First-principles data

Co6TaGeSi (P-6) by MACE-MPA-0 (machine-learned potential) -> volume 11.8 Å³ per atom
ε-CoSi by DFT (PBE) -> volume 10.9 Å³ per atom
rhombohedral ScInGa₂O₆ (R3, No. 146), +1% uniaxial strain along [1-100] by DFT (PBEsol) -> volume 10.9 Å³ per atom
rocksalt PbS by r²SCAN+rVV10 -> volume 26.1 Å³ per atom; vs expt.: volume 25.91 Å³/atom (150 K, diffraction)
trigonal Cd₃SnS₂Se₂ (P3m1, No. 156) by DFT (PBE) -> volume 29.5 Å³ per atom
corundum-type Ga₂O₃, at 15 GPa by MACE-MPA-0 (machine-learned potential) -> volume 9.3 Å³ per atom; vs expt.: Ga2O3 (C2/m) at ambient pressure: volume 10.44 Å³/atom (273 K, diffraction)
TaSnS4 (P-6m2) by rev-vdW-DF2 -> volume 21.0 Å³ per atom
Sb (Im-3m) by PBE+D3(BJ) -> volume 25.8 Å³ per atom; vs expt.: Sb (R-3m): volume 29.96 Å³/atom (4 K, diffraction)